First-principles data

As measured, unstrained WO3 (P21/c) has a band gap of 2.8 eV (approximate). When ReO3-type WO<sub>3</sub> (biaxially strained by +2% in the (001) plane, cell otherwise fixed) is calculated with HSE06, the computed band-gap energy is 1.43 eV.

When Pd2Si (space group P-62m) (at 7.5 GPa) is calculated with r2SCAN (remark: without LO-TO splitting), the top zone-centre optical mode is 385 1/cm.

When TiO2 (P42/mnm) is measured, the shear modulus is 110 GPa (rutile, 298 K), the Young's modulus is 283 GPa (rutile, ceramic), the C11 is 284.2 GPa (rutile, single crystal, 100 K), the C12 is 176 GPa (rutile, single crystal, 293 K), the C13 is 149 GPa (rutile, single crystal, 293 K) and the C33 is 484 GPa (rutile, single crystal, 298 K, adiabatic). When rutile TiO<sub>2</sub> (space group P4<sub>2</sub>/mnm) is calculated with GFN1-xTB (tight binding), the arithmetic mean of the Voigt and Reuss shear moduli is 87.76 GPa, the Young's modulus (Voigt–Reuss–Hill average) is 219.2 GPa, the elastic stiffness c11 is 199.6 GPa, the elastic stiffness c12 is 104.0 GPa, the elastic stiffness c13 is 102.2 GPa and the elastic stiffness c33 is 320.7 GPa.

When Y<sub>4</sub>BiAsO<sub>4</sub> (space group C2/m) (uniaxially strained by -4.5% along [010], zero transverse strain) is calculated with vdW-DF, the average DOS within approximately ±0.2 eV of the Fermi level is 0.137 states/eV per atom, the E(ε) − E(0) is 17.98 meV/atom and the uniaxial stress (tension positive) is -6.414 GPa.

We ran r2SCAN on SnSi2Ge3 (space group Cc) (+1.5% biaxial strain in the (001) plane) and found that its a-axis lattice constant is 7.112 Å, its cell parameter along the b axis is 12.34 Å, its c-axis length is 6.975 Å, its D<sub>calc</sub> is 4.524 g/cm³, its mean nearest-neighbour (NN) spacing is 2.450 Å and its minimum first-shell distance around Sn is 2.606 Å.

We ran MACE-MPA-0 (machine-learned potential) on HfSn<sub>2</sub>GeO<sub>8</sub> (space group Pmmm) and found that its average volume per atom is 12.0 A^3/atom.

We ran Stillinger-Weber (force field) on CdHgSSe (space group R3m) (under uniaxial strain of -1.5% in the [0001] direction) and found that its E(ε) − E(0) is 1.525 meV/atom and its uniaxial stress (tension positive) is -1.228 GPa.

When TaMn<sub>3</sub>Zn<sub>4</sub> (space group Cmmm) (+1.5% (100) biaxial strain) is calculated with PBEsol, the average volume per atom is 13.5 A^3/atom.

We ran PBEsol on YTlBr<sub>4</sub> (space group Cmmm) (under uniaxial strain of +0.75% in the [001] direction) and found that its mean electronic dielectric constant ε<sub>∞</sub> is 3.848.

When CdCrTe<sub>2</sub> (space group Cm) is calculated with PBE (remark: not the ground state), the average volume per atom is 33.3 A^3/atom.

We ran PBEsol on an isolated sheet of CdO (in the unit cell of SnO) and found that its mean nearest-neighbour (NN) spacing is 2.191 Å, its height difference Δz between the highest and lowest atoms is 2.265 Å and its Cd-site bond length averaged over the 3 nearest neighbours is 2.198 Å.

We ran GFN1-xTB (tight binding) on ZrTi6N7 (space group C2/m) and found that its average volume per atom is 9.2 A^3/atom.

When ZnSiN<sub>2</sub> (space group R3m) is calculated with RPBE+U, the computed band-gap energy is 1.17 eV.

When Ni<sub>4</sub>Zn<sub>3</sub>Si<sub>3</sub> (space group Pm) is calculated with SevenNet-0 (machine-learned potential), the average volume per atom is 12.9 A^3/atom.

In the lab, unstrained AlSb (F-43m) shows a band gap of 1.6 eV. When AlSb (space group F-43m) (biaxially strained by -4.5% in the (001) plane, cell otherwise fixed) is calculated with B3PW91, the computed band-gap energy is 1.80 eV.

Experiment gives BN (F-43m) a volume of 5.91 Å³/atom (diffraction). When BN (space group Fmm2) is calculated with optB88-vdW, the average volume per atom is 8.9 A^3/atom.

We ran vdW-DF-cx on MgSn<sub>3</sub>Zn<sub>2</sub>O<sub>6</sub> (space group P3m1) (remark: doubtful) and found that its harmonic mean of the directional hole effective masses is 1.292 m₀.

Experimentally, Al (Fm-3m) has a density of 2.699 g/cm³ (298 K, hard drawn) and a = 4.05 Å (fcc, 298 K, X-ray diffraction). We ran PBEsol on fcc Al and found that its D<sub>calc</sub> is 2.773 g/cm³, its mean nearest-neighbour (NN) spacing is 2.838 Å, its a-axis lattice constant is 4.013 Å and its Al-site bond length averaged over the 12 nearest neighbours is 2.838 Å.

When ordered In<sub>0.5</sub>Ga<sub>0.5</sub>Te (space group P4/mmm) is calculated with RPBE, the computed band-gap energy is 0.00 eV.

In the lab, Mn (I-43m) shows a bulk modulus of 124 GPa (compressibility). We ran PBE on Mn (space group Fm-3m) (remark: doubtful) and found that its bulk modulus is 285 GPa.

We ran r2SCAN on Heusler TmAu<sub>2</sub>In and found that its computed band-gap energy is 0.00 eV.

When ZnCdGaAl<sub>3</sub>O<sub>8</sub> (space group R3m) (-1.5% (0001) biaxial strain) is calculated with LDA, the electron effective mass m* is 0.31 m₀.

We ran rVV10 on ordered MoSe<sub>0.5</sub>Te<sub>1.5</sub> (space group P3m1) (under uniaxial strain of +2% in the [0001] direction) and found that its E(ε) − E(0) is 1.386 meV/atom and its uniaxial stress (tension positive) is 0.836 GPa.

We ran PBE+D3(BJ)-ATM on InGaSSe (space group P3m1) and found that its average volume per atom is 25.4 A^3/atom.